DFT-r2SCAN gives BaSrZr2O6 [P4/mmm] a mean atomic volume of 15 A^3/atom.
DFT-PBEsol predicts that ScInN2 [R-3m] (+0.8% uniaxial strain along [0001]) has a mean atomic volume of 12 A^3/atom.
MACE-MPA-0 (machine-learned potential) gives clinopyroxene CaCoSi2O6 a mean atomic volume of 12 A^3/atom. Measurements on it find a volume of 11.09 Å³/atom (diffraction).
PET-OMat-S+D3(BJ) (machine-learned potential) gives InAl2As3 [I-4m2] a mean atomic volume of 25 A^3/atom.
WC predicts that NaAgCl2 [P4/mmm] has a mean atomic volume of 21 A^3/atom.
PET-OMat-S (machine-learned potential) gives Mo [Im-3m] a mean atomic volume of 16 A^3/atom. In experiments on Mo (Im-3m), the volume is 15.59 Å³/atom (diffraction).
revPBE gives NbSF2 [P4/mmm] (-3% biaxial strain in the (001) plane) a mean atomic volume of 19 A^3/atom.
SevenNet-0 (machine-learned potential) predicts that InGaAl2N4 [Cm] has a mean atomic volume of 12 A^3/atom.
DFT (LDA) predicts that MgHgS2 [R3m] (biaxially strained by -1.5% in the (0001) plane) has a mean atomic volume of 23 A^3/atom.
LAK predicts that SiGe2 [P-3m1] has a mean atomic volume of 23 A^3/atom.
PBE+D3(BJ) predicts that AuAg2Sn3 [Fmm2] (-2% uniaxial deformation along [100]) has a mean atomic volume of 22 A^3/atom.
rev-vdW-DF2 gives SnReS2Se2 [P3m1] (biaxially strained by +1% in the (0001) plane) a mean atomic volume of 22 A^3/atom.
PET-OMAD-S (machine-learned potential) predicts that Li7Sn2 [Cmmm] has a mean atomic volume of 17 A^3/atom. Measurements on it find a volume of 17.84 Å³/atom (diffraction).
PET-OMat-S (machine-learned potential) predicts that Y3Al5N8 [Cm] has a mean atomic volume of 13 A^3/atom.
PET-OMat-S (machine-learned potential) predicts that ZrGe2SiO8 [C2] has a mean atomic volume of 18 A^3/atom.
MACE-MPA-0 (machine-learned potential) gives NbZrSnO6 [P3m1] a mean atomic volume of 12 A^3/atom.